Computed values

formula	symmetry	system	functional	remark	result	experiment
Ga2AlN3	R3	-	GGA-PBE	-	enthalpy of formation -0.7 eV atom⁻¹	-
Pb2ZrSnO6	Fm-3m	-	GGA-PBEsol	-	volume per atom 14 Å³/atom	-
Ni5TlF12	Cmmm	-	r²SCAN	-	maximum local spin moment 1.760 Bohr magnetons	-
Y2ScAsN4	Pmm2	-	GGA-PBE	-	volume per atom 16 Å³/atom	-
BaTiO3	Amm2	-2% (001) biaxial strain	GGA-PBE	-	longest Ba–neighbour distance in the first coordination sphere 3.092 Å; (001) out-of-plane strain 1.164 %	-
Y2Sc3InN6	Cm	-	SevenNet-0 (machine-learned potential)	-	Voigt–Reuss–Hill shear modulus 91.67 GPa; Hill-averaged Young's modulus 234.2 GPa	-
CoNi5Al6	P2/m	-	GGA-PBE	-	volume per atom 12 Å³/atom	-
TiZrVSi6	P2	-	PET-OMat-S (machine-learned potential)	without LO-TO splitting	highest optical phonon frequency at Γ 395 1/cm	-
Cd3PBi	P3m1	at 2 GPa	GGA-PBEsol	-	computed E_g 0.0 eV	-
Nb2W2As3P5	Cm	+2% strain along the [010] axis, no transverse cell relaxation	r²SCAN	-	strain energy per atom 4.922 meV/atom; uniaxial stress (tension positive) 4.692 GPa	-
TlInV4O9	C2/m	-	PBE+U	-	unit cell dimension a 19.54 Å; unit-cell parameter b 3.885 Å; c lattice constant 11.90 Å; conventional-cell β 109.4 deg	-
Ba2CaTi3O9	Cmmm	-	HSE06+D3(BJ)-ATM	-	computed smallest direct gap 3.410 eV	-
Lu2O3	P-3m1	-	MS2	-	computed smallest direct gap 4.527 eV	Lu2O3 (Ia-3): band gap = 5.5 eV (optical edge)
GeSiO4	Cc	-0.8% (001) biaxial strain	GGA-PBEsol	-	computed smallest direct gap 4.143 eV	-
InGa2PBi2	I-4m2	+3% (001) biaxial strain	r²SCAN+rVV10	-	electronic DOS in a window of about ±0.2 eV centered on the Fermi energy 0.091 states/eV per atom	-
SrPbZr2O6	Pmm2	-	SevenNet-l3i5 (machine-learned potential)	-	incompressibility 118 GPa	-